MnZnSe$_{2}$ (P3m1) by GGA-PBE (remark: doubtful: it includes the strain energy of another functional's geometry) => ΔH$_{f}$ -0.53 eV per atom
PbSbS$_{2}$Br (C2/m) by r²SCAN => ΔH$_{f}$ -0.63 eV per atom
HfWN$_{2}$ (P$\bar{6}$m2) by PET-OMat-S (machine-learned potential) => ΔH$_{f}$ -0.93 eV per atom
TaNbCN (P3m1) by LDA (remark: doubtful: it includes the strain energy of another functional's geometry) => ΔH$_{f}$ -0.92 eV per atom
SnPb$_{3}$S$_{4}$ (Pm$\bar{3}$m) by r²SCAN => ΔH$_{f}$ -0.59 eV per atom
BaSrHf2O6 (#65) by r²SCAN => ΔH$_{f}$ -3.63 eV per atom
Mo4S5TeSe2 (Pm) by r²SCAN (remark: doubtful: it includes the strain energy of another functional's geometry) => ΔH$_{f}$ -0.80 eV per atom
SnZnSe2 (R3m) by LDA (remark: doubtful: it includes the strain energy of another functional's geometry) => ΔH$_{f}$ -0.37 eV per atom
ordered Hf$_{0.8}$Zr$_{0.2}$N (I4/mmm) by MACE-MPA-0 (machine-learned potential) => ΔH$_{f}$ -1.80 eV per atom
SrPbHfZrO$_{6}$ (R3m) by SevenNet-0 (machine-learned potential) => ΔH$_{f}$ -2.92 eV per atom
InAl$_{2}$P$_{3}$ (P3m1) by GGA-PBEsol => ΔH$_{f}$ -0.44 eV per atom
KMnP (P4/nmm) by GGA-PBE (remark: not the ground state) => ΔH$_{f}$ -0.45 eV per atom
SnSi5C3Ge3 (Pm) by PET-OMAD-S (machine-learned potential) => ΔH$_{f}$ 0.26 eV per atom
Pd3Pt5Ge4Si4 (Cm) by PET-OMAD-S (machine-learned potential) => ΔH$_{f}$ -0.62 eV per atom
Co$_{8}$IrAg$_{2}$Cu (Pm) by GGA-PBEsol => ΔH$_{f}$ 0.21 eV per atom
La2LiAg3 (R-3m) by vdW-DF-C09 => ΔH$_{f}$ -0.16 eV per atom
ordered In$_{0.5}$Ga$_{0.5}$S (P3m1), two-dimensional crystal, 1L by PET-MAD-S 1.6+D3(BJ) (machine-learned potential) => ΔH$_{f}$ -0.71 eV per atom
NbSeSBr2 (C2/m) by r²SCAN (remark: doubtful: it includes the strain energy of another functional's geometry) => ΔH$_{f}$ -1.03 eV per atom
In$_{2}$S$_{3}$ (Imm2) by r2SCAN+SOC (remark: doubtful: it includes the strain energy of another functional's geometry) => ΔH$_{f}$ -0.73 eV per atom; vs observed: In2S3 (I41/amd): formation enthalpy -85 kcal/mol (298 K)
NbOSe (P6$_{3}$mc), two-dimensional crystal, 1L by GGA-PBE (remark: doubtful: it includes the strain energy of another functional's geometry) => ΔH$_{f}$ -1.44 eV per atom
Bi$_{2}$ScAlO$_{6}$ (I4/m) by SevenNet-0 (machine-learned potential) => ΔH$_{f}$ -2.19 eV per atom
defect chalcopyrite CdGa$_{2}$Se$_{4}$ by PET-OMAD-S+D3(BJ) (machine-learned potential) => ΔH$_{f}$ -0.54 eV per atom
CuO (P42/mmc) by GGA-PBEsol (remark: doubtful) => ΔH$_{f}$ -0.65 eV per atom; vs observed: CuO (monoclinic, C2/c): formation enthalpy -155 kJ/mol (298 K)
NbWS$_{2}$Se$_{2}$ (Cm) by PBE+D3(BJ) => ΔH$_{f}$ -0.89 eV per atom
BaCaLiMgZn$_{2}$ (Pm) by SCAN (remark: doubtful: it includes the strain energy of another functional's geometry) => ΔH$_{f}$ -0.12 eV per atom
rock-salt PbSe (Fm-3m) by PET-OMat-S (machine-learned potential) => ΔH$_{f}$ -0.57 eV per atom; vs observed: formation enthalpy -99.2 kJ/mol (give or take 0.031, by oxide-melt solution calorimetry)
Na$_{2}$ReIBr$_{5}$, two-dimensional crystal by GGA-PBE (remark: doubtful: it includes the strain energy of another functional's geometry) => ΔH$_{f}$ -0.90 eV per atom
Heusler LiPd$_{2}$Ge (Fm$\bar{3}$m) by r²SCAN => ΔH$_{f}$ -0.60 eV per atom
HfNbC$_{2}$ (P$\bar{6}$m2) by GGA-PBEsol => ΔH$_{f}$ -0.70 eV per atom
Ta4NbVN6 (P-6) by rSCAN (remark: doubtful: it includes the strain energy of another functional's geometry) => ΔH$_{f}$ -1.31 eV per atom
Mg$_{3}$Zn$_{2}$CdTe$_{6}$ (P31m) by MACE-MPA-0 (machine-learned potential) => ΔH$_{f}$ -0.69 eV per atom
B$_{3}$N$_{2}$P (P3m1) by GGA-PBE => ΔH$_{f}$ -0.46 eV per atom